DFT results

[HSE06 hybrid DFT] intermetallic Sc₃Zn₂Ga (P4/mmm, tetragonal), (110) face, 7.0 Å thick film (remark: doubtful: it includes the strain energy of another functional's geometry): surface energy σ = 1.41 J/m²
[GAM] magnesium palladium bismuth antimonide (Mg₄Pd₆BiSb) (C2/m, monoclinic): E_f = -0.56 eV/atom
[sX-LDA] RbGeSbBr₆ (P312, trigonal), (112̄0) face, 10.8 Å thick film: calculated energy band gap = 2.66 eV
[DD-RSH-CAM+SOC] AgCd2GaS4 (I-42m): calculated widest band gap in the vicinity of the Fermi level = 2.605 eV, calculated HOMO-LUMO gap = 2.605 eV [measured: AgCd2GaS4 (Pmn21): band gap = 2.28 eV (single crystal, 297 K, optical absorption edge)]
[r2SCAN meta-GGA] niobium tungsten silicide (Nb₂WSi₂) (P4/mbm, tetragonal): elastic stiffness constant C33 = 312.6 GPa, elastic stiffness constant C44 = 158.6 GPa, Poisson's ratio (Hill) = 0.252, polycrystalline longitudinal sound velocity = 6.617 km/s, transverse elastic wave velocity in the polycrystal = 3.811 km/s, Debye temperature ΘD from the average sound velocity = 507.8 K
[HISS+SOC] intermetallic Ti₂TaMo₂ (R3̄m, rhombohedral), (0001) face, 4.6 Å thick film (remark: doubtful: it includes the strain energy of another functional's geometry): surface energy σ = 2.55 J/m²
[r2SCAN meta-GGA] pyrite-type GeN₂ (Pa3̄, cubic), (110) face, 6.6 Å thick film: vacuum work function = 5.05 eV
[PET-OMat-S (machine-learned potential)] niobium molybdenum silicide (Nb₂Mo₃Si₁₀) (Fmmm, orthorhombic): bulk modulus B = 186 GPa
[r2SCAN+D3(BJ)] platinum silicide (Pt₄Si) (P4/nmm, tetragonal), (100) face, 7.9 Å thick film: surface energy σ = 2.29 J/m²
[DFT (PBEsol)] gold antimonide (AuSb) (Fm3̄m, cubic), (110) face, 4.0 Å thick film: density of states within about 0.2 eV of the Fermi energy = 0.815 states/eV per atom
[DFT (PBEsol)] Pb2CN2Br2 (C2/m): E_f = -0.44 eV/atom
[DFT (PBEsol)] intermetallic YbGd₂In₃ (P3̄m1, trigonal) (remark: doubtful): density of states within about 0.4 eV of the Fermi energy = 2.596 states/eV per atom, spin polarization P close to the Fermi level = -23.62 %
[DFT-LDA] RuIrO4 (I41md), (110) surface, 4.5 Å film: vacuum work function = 5.88 eV
[PET-OMAD-S (machine-learned potential)] potassium thallium chloride (KTlCl₄) (I4₁/a, tetragonal): bulk modulus B = 13 GPa
[HSE06 hybrid DFT] intermetallic Nb₃W₆Ta₂Mo (Immm, orthorhombic): V/N = 16.5 Å³ per atom
[DFT-LDA] intermetallic ZrPt₅Zn₄ (P4/mmm, tetragonal), (110) face, 4.1 Å thick film: vacuum work function = 4.57 eV
[r2SCAN meta-GGA] Ba3VO6 (Cmc21): a-axis lattice constant = 10.45 Å, lattice parameter b = 13.12 Å, cell parameter along the c axis = 5.766 Å
[DFT (PBEsol)] MgInSiN₃ (Cc, monoclinic): bulk modulus B = 162 GPa
[PET-OMAD-S (machine-learned potential)] vanadium molybdenum germanide (VMo₃Ge₈) (Immm, orthorhombic): transverse elastic wave velocity in the polycrystal = 3.731 km/s, Debye temperature ΘD from the average sound velocity = 501.0 K
[r2SCAN+SOC] mercury antimonide (HgSb₂) (I4₁/amd, tetragonal): calculated energy band gap = 0.00 eV
[HSE06 hybrid DFT] RbHS (P21/m), (010) surface, 20.2 Å film: valence band maximum below the vacuum level = 5.33 eV
[r2SCAN meta-GGA] TlIn2WO3F3 (R3) (remark: doubtful: the cell and its end members may not have kept one structure): mixing enthalpy with respect to R3 Tl₃WO₃F₃ and R3 In₃WO₃F₃ = 1.269 meV atom⁻¹
[HSE06 hybrid DFT] Sc₃SiSe, film with its surfaces parallel to the (100) planes, ~15 Å thick, indexed on the ordered crystal's axes, outermost Sc replaced by Fe (remark: doubtful): vacuum work function = 4.24 eV
[r2SCAN+SOC] intermetallic Ti₂TaAl₉ (C2/m, monoclinic): density of states within about 0.4 eV of the Fermi energy = 0.327 states/eV per atom
[r2SCAN meta-GGA] A15 triniobium aluminide, molybdenum at the niobium position (MoNb), substitution level 1/24: a-axis lattice constant = 5.170 Å, avg. dopant–NN distance (14 neighbors) = 2.980 Å, ΔV_atom/V_atom = -0.541 %
[BEEF-vdW] inverse Heusler Mn₂CoSb, neutral antisite manganese on the antimony sublattice (MnSb), 32-atom simulation cell (remark: doubtful): density of states within about 0.4 eV of the Fermi energy = 0.771 states/eV per atom, spin polarization P close to the Fermi level = 36.91 %, net μ_spin per cell = 34 μB, maximum local spin moment = 3.308 μB
[DFT (PBEsol)] magnesium rhodium nickel antimonide (Mg₂RhNiSb₂) (Ibam, orthorhombic) (remark: without LO-TO splitting): highest phonon wavenumber at q = 0 (without LO–TO splitting) = 272 cm^-1
[HISS] intermetallic Pt₆Zn₈Al (R3̄, rhombohedral): density of states within about 0.4 eV of the Fermi energy = 0.312 states/eV per atom
[DFT (PBEsol)] Pd₈SbTe₂ (C2/m, monoclinic), (100) face, 7.1 Å thick film: vacuum work function = 4.55 eV
[optB88-vdW] intermetallic Ti₂Nb₃Ru₅ (C2/m, monoclinic): density of states within about 0.2 eV of the Fermi energy = 0.716 states/eV per atom
[DFT-LDA] A15 V₃Pd: density of states within about 0.4 eV of the Fermi energy = 1.378 states/eV per atom
[HSE06 hybrid DFT] bismuth gallium oxide (Bi₃GaO₆) (P2₁/c, monoclinic): calculated direct gap Eg,dir = 3.093 eV